At the r²SCAN level, CsCN [No. 160] shows an atomic volume of 25.4 Å³/atom. According to r2SCAN0, BPO₄ [No. 20] has an atomic volume of 10.1 Å³/atom. In experiments on BPO4 (P3121), the volume is 9.48 Å³/atom (diffraction). At the r2SCAN+rVV10 level, Zn3SnO5 [Pmma] shows an atomic volume of 11.6 Å³/atom. According to r2SCAN+rVV10, TaC₂O₆ [No. 55] has an atomic volume of 16.2 Å³/atom. According to r²SCAN, SrCuScF6 [P-1] has an atomic volume of 13.7 Å³/atom. According to r²SCAN, Ir₂SiO₇ [No. 4] has an atomic volume of 12.2 Å³/atom. According to r2SCAN+rVV10, Rb₂HfTeO₆ [No. 225] has an atomic volume of 13.2 Å³/atom. According to r²SCAN, TiGeRuO6 [Pc] has an atomic volume of 10.1 Å³/atom. At the r²SCAN level, Ni₅Pt₂ [No. 12] shows an atomic volume of 12.1 Å³/atom. At the r²SCAN level, Sc₆Ir₂B [No. 71] shows an atomic volume of 18.6 Å³/atom. According to r2SCAN+rVV10, Nb₂SeS₂ [No. 11] has an atomic volume of 19.0 Å³/atom. According to r2SCAN+rVV10, Cr2SnTe5 [P21/m] has an atomic volume of 29.0 Å³/atom. At the r2SCAN+rVV10 level, Sc₃Se₅ [No. 12] shows an atomic volume of 24.1 Å³/atom. According to r2SCAN+U, BaFe2TiO6 [Cm] has an atomic volume of 12.4 Å³/atom. According to r2SCAN+rVV10, Mn3Si [I4/mmm] has an atomic volume of 11.9 Å³/atom. In experiments on Mn3Si (Fm-3m), the volume is 11.71 Å³/atom (diffraction). According to r2SCAN+U+rVV10, TiO(SO₃) [No. 62] has an atomic volume of 12.1 Å³/atom. According to r2SCAN+U, Al₂VO₄ [No. 63] has an atomic volume of 9.6 Å³/atom. At the r²SCAN level, Cu2Zn3O4 [P-3m1] shows an atomic volume of 12.3 Å³/atom. At the r²SCAN level, AgAlI₄ [No. 82] shows an atomic volume of 41.3 Å³/atom. According to r²SCAN, B₂As [No. 12] has an atomic volume of 13.1 Å³/atom. According to r2SCAN+rVV10, IrPtSnSiSb [P21] has an atomic volume of 19.2 Å³/atom. At the r²SCAN level, Mn2NiAl3 [P4/mmm] shows an atomic volume of 13.1 Å³/atom. According to r2SCAN+rVV10, Hg2Cd3Se5 [P3m1] has an atomic volume of 28.6 Å³/atom. According to r²SCAN, LiNdCu₂O₄ [No. 123] has an atomic volume of 12.4 Å³/atom.